Calculated properties

With GGA-PBEsol, we obtain for ordered Rb<sub>0.5</sub>K<sub>0.5</sub>TlAu<sub>2</sub>Te<sub>2</sub> (space group C2/m) a lattice constant a of 20.84 Å, a lattice constant b of 4.667 Å, a lattice constant c of 8.075 Å, a density of 8.398 g/cm³, a mean distance to the nearest neighbour of 2.979 Å and a β of the conventional cell of 112.7 °.
Calculations on Cd<sub>2</sub>ZnTe<sub>3</sub> (space group P3m1) (biaxially strained by +1% in the (0001) plane, cell otherwise fixed) with r²SCAN yield a lowest optical phonon at the zone centre (negative if imaginary) of 28.32 cm⁻¹.
With r²SCAN, we obtain for V<sub>3</sub>Fe (space group Pm-3n) (-1.5% isotropic strain within the (001) plane) a density of 7.200 g/cm³, a mean distance to the nearest neighbour of 2.354 Å, a shortest distance from V to its first shell of neighbours of 2.273 Å, a longest distance from V to its first shell of neighbours of 2.830 Å and a strain normal to the (001) plane of 0.942 %.
Calculations on Ni<sub>3</sub>In<sub>2</sub>Ge (space group P6/mmm) (-1.6% isotropic strain within the (11-20) plane) with HSE yield a density of states within about 0.2 eV of the Fermi level of 0.379 states/eV per atom, an energy relative to the unstrained cell of 3.713 meV/atom and a mean in-plane stress, positive in tension of -2.442 GPa.
Calculations on Ir2CuNiAl4 (space group C222) with TPSS (remark: doubtful: it includes the strain energy of another functional's geometry) yield a formation energy of -0.69 eV/atom.
With GGA-PBEsol, we obtain for Li<sub>2</sub>AgPSe<sub>3</sub>S (space group Cm) a mean electronic relative permittivity of 6.885 and a long-wavelength refractive index (mean over directions) of 2.624.
With TM, we obtain for WFe<sub>4</sub> (space group I4/mmm) a density of states within about 0.2 eV of the Fermi level of 0.618 states/eV per atom, a spin polarisation near the Fermi level of 21.41 % and a largest spin moment on one atom of 2.507 μB.
With r²SCAN, we obtain for ordered CuGa<sub>0.5</sub>Al<sub>0.5</sub>O<sub>2</sub> (space group Pmma) a volume of 10.4 Å³/atom.
With GGA-PBEsol, we obtain for α-AgGaO<sub>2</sub> (space group R-3m) (under +3% shear between [11-20] and [0001]) (remark: without LO-TO splitting) a highest zone-center phonon frequency of 652 cm-1. Experimentally, unstrained AgGaO2 (3-layer polytype, R-3m) has a highest zone-centre phonon of 674 cm⁻¹ (powder, Raman).
With r²SCAN, we obtain for rhombohedral LaFeO<sub>3</sub> (space group R-3c) (+2.4% isotropic strain within the (0001) plane) a net magnetic moment of 1.00 μB/atom. In experiments on unstrained LaFeO3 (orthorhombic perovskite, Pnma), the saturation moment per atom is 0.0088 μB (single crystal, in a saturating field, weak ferromagnetic moment of canted antiferromagnet, bulk).
With PBEsol+D3(BJ), we obtain for AlBP<sub>2</sub> (space group R3m) (at a pressure of 1.5 GPa) a volume of 15.3 Å³/atom.
Calculations on MoCu<sub>3</sub> (space group Pmmm) with PBEsol+DMFT yield a largest lasting moment of a d shell in the paramagnet of 0.253 μB, a largest instantaneous moment of a d shell of 1.794 μB and a mass enhancement of the quasiparticles of 1.147.